crystal  space group  case  functional  remark  result  measured
Al1 Mo2 Sb3  P-4m2  -  TASK  -  electronic DOS in a window of about ±0.2 eV centered on the Fermi energy 0.334 states/eV per atom; spin polarization near the Fermi level 49.47 %; largest on-site spin moment 0.889 μ_B  -
SnGeSi6  P-42m  +2.4% biaxial strain in the (001) plane  GGA-PBEsol  -  lowest optical-branch frequency at the BZ center (negative for an imaginary mode) 80.33 cm^-1  -
Ni7Al  I4/mmm  -  r²SCAN  -  electronic DOS in a window of about ±0.2 eV centered on the Fermi energy 0.962 states/eV per atom; spin polarization near the Fermi level -58.46 %; largest on-site spin moment 0.747 μ_B  -
scheelite calcium tungstate  -  -  PET-OMAD-S (machine-learned potential)  without LO-TO splitting  highest Γ-point phonon frequency 898 cm^-1  highest zone-centre phonon 912 cm⁻¹ (scheelite, quoted from earlier observation)
In1 Lu1 Mg2 Y2  P-3m1  (0001)-plane biaxial strain: +1.5%  PET-OMAD-S (machine-learned potential)  without LO-TO splitting  highest Γ-point phonon frequency 233 cm^-1  -
SrGeO3  Pm-3m  -  GGA-PBEsol  -  volume 11.0 Å³ per atom  SrGeO3 (C2/c): volume 15.91 Å³/atom (293 K, diffraction)
Ag1 Ni2 W1  P4/mmm  -  r²SCAN  -  electronic DOS in a window of about ±0.2 eV centered on the Fermi energy 0.554 states/eV per atom; average electron speed at the Fermi level 4.543 10⁵ m/s; isotropically averaged Drude plasma energy 5.587 eV; intraband plasma energy for polarisation parallel to the basal plane 5.779 eV; bare c-axis plasma frequency ωp,c 5.180 eV; orientationally averaged ρλ figure of merit 8.990 10⁻¹⁶ Ω m²  -
C1 N3 Ta2 V2  Pmm2  -  HSE  -  theoretical bandgap energy 0.00 eV  -
Cd1 Cu1 Si1  F-43m  -  HISS+SOC  -  electronic DOS in a window of about ±0.2 eV centered on the Fermi energy 0.278 states/eV per atom; average electron speed at the Fermi level 12.03 10⁵ m/s  -
ordered SrLuCuSe1.5S1.5  Cm  +3% uniaxial deformation along [010], cell otherwise fixed  r²SCAN  -  lowest optical-branch frequency at the BZ center (negative for an imaginary mode) 51.59 cm^-1; ε∞ (isotropic average) 6.304; n_avg (long-wavelength limit, mean over directions) 2.511  -
ordered Mg0.5Hg0.5Te  P-4m2  (001)-plane biaxial strain: -1%  BLYP  -  theoretical bandgap energy 0.53 eV  -
S3 Sb1 Y4  Cmmm  -  MACE-MPA-0 (machine-learned potential)  without LO-TO splitting  highest Γ-point phonon frequency 271 cm^-1  -
Cs5CuAs2  R-3m  -  PET-OMat-S (machine-learned potential)  -  c44 2.29 GPa; maximum zone-centre phonon frequency ω_max of the modelled cell 230.1 cm^-1; polycrystalline Poisson's ratio ν (Hill average) 0.353; polycrystalline P-wave velocity 2.084 km/s; aggregate shear-wave velocity VS 0.992 km/s; Debye temperature from elastic constants 96.66 K  -
Ga1 Mg2  P4/nmm  -  GGA-PBEsol  -  formation energy from the elements -0.10 eV per atom  Ga1 Mg2 (P-62c): formation enthalpy -35.1 kJ/mol (referred to solid Mg and solid Ga)
Al2 Cu1 Ni4 Zn1  Cmmm  -  N12  -  formation energy from the elements -0.45 eV per atom  -
TaW3B4  Pmm2  -  r²SCAN  -  electronic DOS in a window of about ±0.2 eV centered on the Fermi energy 0.338 states/eV per atom  -